Calculated properties

AlIn₃N₄ (Cmmm)
functional: r2SCAN
remark: without LO-TO splitting
maximum zone-center phonon frequency (no LO-TO splitting): 631 cm⁻¹

RbSn2AsBr2 (P-6m2)
functional: PBEsol
volume per atom: 31.0 Å³ per atom

MoTaHfSi₆ (P2)
functional: PW91
computed energy band gap: 0.00 eV

Zr₂PbBaO₆ (P4/mmm), uniaxial [110] strain of -4.5%
functional: PW91
computed minimum direct band gap: 3.245 eV

Ta2N2PBr (Pc)
functional: PBE
volume per atom: 20.3 Å³ per atom

Sn₂SeS₃ (R-3m)
functional: PBEsol
volume per atom: 23.9 Å³ per atom

HfWS₄ (Cmmm)
functional: r²SCAN+rVV10
D(E) averaged from about 0.2 eV below to about 0.2 eV above EF: 0.659 states/eV per atom

TaScSr₂O₆ (C2/c), +1.5% (001) biaxial strain
functional: PBEsol
computed minimum direct band gap: 3.444 eV

pyrite-type RuS₂
functional: PBEsol
hole conductivity effective mass (directional harmonic mean): 0.945 m0

ScGe2SbS5 (P3m1), -2% biaxial strain in the (0001) plane
functional: rev-vdW-DF2
remark: doubtful
hole conductivity effective mass (directional harmonic mean): 1.211 m0

NaLiBr₂ (P4/mmm)
functional: PET-OMAD-S (machine-learned potential)
remark: without LO-TO splitting
maximum zone-center phonon frequency (no LO-TO splitting): 319 cm⁻¹

zinc-blende ZnS (F-43m)
functional: PBEsol
Hill-averaged Poisson ratio: 0.312
aggregate compressional wave velocity VP: 5.471 km/s
S-wave velocity of the polycrystalline material: 2.860 km/s
elastic Debye temperature θD: 356.0 K
expt.: Poisson's ratio = 0.32 (295 K, Voigt-Reuss-Hill average of measured elastic constants), longitudinal speed of sound = 5.31 km/s (sphalerite, mean value for mineral), transverse speed of sound = 2.56 km/s (sphalerite), Debye temperature = 340 K (β (cubic), single crystal)

Sc₂O₃ (R3m)
functional: HSE06
computed energy band gap: 4.63 eV
expt.: Sc2O3 (Ia-3): band gap = 6.0 eV (approximate)

TiSnTaSe6, sheet
functional: LDA
formation energy: -0.65 eV per atom

NiPt₂CoSi₂ (R3m)
functional: PBEsol
formation energy: -0.19 eV per atom

HfSSe (P3m1), under +1.5% shear between [0001] and [1-100]
functional: PBE+D3(BJ)
lowest optical phonon frequency at Γ (imaginary shown as negative): 107.8 cm⁻¹

PbSnO3 (P4mm), at 4 GPa
functional: GW (G₀W₀@PBE)
computed energy band gap: 2.96 eV
expt.: PbSnO3 (Fd-3m) at ambient pressure: band gap = 2.8 eV (powder, UV-vis diffuse reflectance)

Sn₄Au₂NiPd (P-3m1), +1.2% (0001) biaxial strain
functional: MACE-MPA-0 (machine-learned potential)
volume per atom: 21.6 Å³ per atom

Mg2SnSiN4 (Ama2)
functional: SCAN
remark: doubtful: it includes the strain energy of another functional's geometry
energy relative to the I-4 ordering: 65.62 meV/atom

Al2NiAg (R3m)
functional: EAM (force field)
remark: doubtful: it relaxed to a cell whose proportions differ from the given one's by over 8%; without LO-TO splitting
maximum zone-center phonon frequency (no LO-TO splitting): 287 cm⁻¹

NaO (Immm), -3.6% biaxial strain in the (010) plane, other dimensions held
functional: PBEsol
computed energy band gap: 1.83 eV

CdMgSc₆C₂ (Fm-3m), +3% (001) biaxial strain
functional: optB88-vdW
computed energy band gap: 0.00 eV

Sn₂SSe₃, freestanding sheet, same cell size and shape as W₂SSe₃
functional: r2SCAN
remark: doubtful: a control may not isolate what it is meant to, or may not be quite as described
average nearest-neighbour interatomic distance: 2.511 Å
geometric thickness (center to center of the outermost atoms): 7.215 Å
average nearest-neighbor distance at the 6-coordinate Sn site: 2.956 Å

AlIn₂NAs₂ (P3m1), at 4.5 GPa
functional: r²SCAN+rVV10
volume per atom: 20.5 Å³ per atom